| Compound | Symmetry | System | lab value | Theory | Remark | Result |
|---|---|---|---|---|---|---|
| TaWMo2Se8 | Cm, No. 8 | +0.75% strain applied along the [010] axis | - | GFN1-xTB (tight binding) | - | volume per atom 19.2 Å³ per atom |
| hcp Cu | P63/mmc | - | - | EAM (force field) | without LO-TO splitting | highest phonon wavenumber at q = 0 (without LO–TO splitting) 263 cm⁻¹ |
| HfTiMo2Si8 | Pm, No. 6 | -1.6% biaxial strain parallel to (100) | - | DFT-r2SCAN | - | lattice parameter a 7.176 Å; b lattice parameter 3.472 Å; unit cell dimension c 7.165 Å; ρ 6.132 g/cc; avg. NN distance r_NN 2.481 Å; distance from titanium to the closest atom in its first coordination shell 2.543 Å |
| W3MoO12 | I4mm, No. 107 | -0.8% strain applied along the [110] axis | - | DFT-PBEsol | - | energy relative to the unstrained structure 0.649 meV atom⁻¹; uniaxial stress (tension positive) -1.727 GPa |
| Hf2CrN3 | C2/m, No. 12 | Immm atomic arrangement | - | MACE-MPA-0 (machine-learned potential) | - | volume per atom 10.8 Å³ per atom |
| Mo2TaN3 | P-3m1, No. 164 | at a pressure of 1.5 GPa | - | DFT-PBEsol | - | volume per atom 10.1 Å³ per atom |
| CaCdZn2O4 | Amm2, No. 38 | +3% biaxial strain parallel to (010) | - | DFT-PBEsol | - | volume per atom 15.0 Å³ per atom |
| MnPtGe | P42/mmc | - | MnPtGe (P-62c): saturation moment per atom 1.1 μB (powder, 1.8 K, SQUID magnetometry) | DFT-PBEsol | - | magnetic moment 1.36 μB per atom |
| NbMo3Se8 | Pmm2, No. 25 | -2.25% (001) biaxial strain, out-of-plane dimension fixed | - | vdW-DF2 | doubtful | N(E) within ~0.4 eV of E_F 0.277 states/eV per atom |
| Cs3Cd2CoF9 | Amm2 | - | - | PBE+U | - | largest on-site spin moment 2.800 μ_B |
| wurtzite InN | P63mc | - | volume 15.39 Å³/atom (diffraction) | rSCAN | - | volume per atom 15.5 Å³ per atom |
| Ga2AlAs3 | Cm, No. 8 | - | - | DFT-PBEsol | - | effective mass of electrons 0.06 m_e |